DFT results

compound & space group & system & experiment & method & remark & result \\
\hline
ordered W$_{0.5}$Mo$_{0.5}$Se$_{0.75}$Te$_{1.25}$ & Cm & - & - & B3PW91 & - & theoretical min. direct gap 1.884 eV \\
Ti$_3$Pt$_3$GeSi$_2$ & Imm2 & - & - & GGA-PBEsol & - & hole effective mass (harmonic mean over directions) 0.720 m_0; median photon energy of the optical transitions 2.970 eV \\
Hf$_2$ZrNi$_4$Si$_4$ & Immm & +1% uniaxial strain along [001] & - & r²SCAN & - & cell length a 3.822 Å; length of lattice vector b 6.345 Å; lattice constant c 12.71 Å; density 8.568 g/cm3; mean nearest-neighbor separation 2.456 Å; shortest Ni nearest-neighbour distance 2.343 Å \\
CuAl$_3$ & P6$_3$/mmc & on the lattice of RhAl3 & - & r²SCAN & - & density of states within about 0.2 eV of the Fermi energy 0.390 states/eV per atom \\
LiAgCrO$_4$ & I$\bar{4}$ & +1.2% uniaxial strain along [001] & - & GGA-PBEsol & - & volume 14.3 Å³ per atom \\
C$_4$H$_{10}$N$_4$Se$_2$ & P$\bar{1}$ & at 4 GPa & - & r2SCAN+D3(BJ) & doubtful & hole effective mass (harmonic mean over directions) 1.473 m_0 \\
InAsF$_6$ & R$\bar{3}$ & - & - & RPA@r2SCAN & - & ΔE$_f$ -2.23 eV/atom \\
Al$_3$P$_2$As & Immm & - & - & GFN1-xTB (tight binding) & - & volume 16.9 Å³ per atom \\
GaAs5Se6Te3 & P3m1 & -3% biaxial strain in the (0001) plane & - & MACE-MPA-0+D3(BJ) (machine-learned potential) & - & elastic strain energy 11.78 meV/atom; average in-plane stress (σ$_{xx}$ + σ$_{yy}$)/2 (tensile > 0) -2.785 GPa \\
W$_2$Ru$_7$Pt & P3m1 & - & - & GGA-PBEsol & without LO-TO splitting & highest-frequency Γ mode without LO–TO splitting 263 cm^-1 \\
C$_{10}$H$_8$Cl$_2$CuI$_2$N$_2$ & P$\bar{1}$ & +1% uniaxial strain along [100] & unstrained C10H8Cl2CuI2N2 (P-1): volume = 13.66 Å³/atom (120 K, diffraction) & r2SCAN+D3(BJ) & - & volume 13.5 Å³ per atom \\
ordered Ga$_{0.875}$Al$_{0.125}$Te$_{0.125}$Se$_{0.875}$ & P3m1 & +1% uniaxial strain along [1-100] & - & rev-vdW-DF2 & - & theoretical energy band gap 0.43 eV \\
Mn3Fe3Co2Ni4 & P2/m & on the lattice of Mn3Fe3Pt2Ni4 & - & r²SCAN & - & density of states within about 0.4 eV of the Fermi energy 0.678 states/eV per atom; spin polarization near the Fermi level -56.54 %; largest on-site spin moment 3.690 μB \\
MnPd & P4/mmm & at 12 GPa & MnPd (P4/mmm) at ambient pressure: volume = 14.84 Å³/atom (diffraction) & rVV10 & not the ground state & volume 14.2 Å³ per atom \\
Pb$_2$Zn$_3$STe$_4$ & R3m & - & - & DFT-LDA & doubtful: the gap is so narrow that the bands may be inverted & effective mass of electrons 0.27 m_0 \\
SnCd$_3$STe$_3$ & P3m1 & +1.6% biaxial strain in the (11-20) plane, other dimensions held & - & HSE & - & theoretical min. direct gap 1.788 eV; elastic strain energy 3.398 meV/atom; average in-plane stress (σ$_{xx}$ + σ$_{yy}$)/2 (tensile > 0) 1.135 GPa \\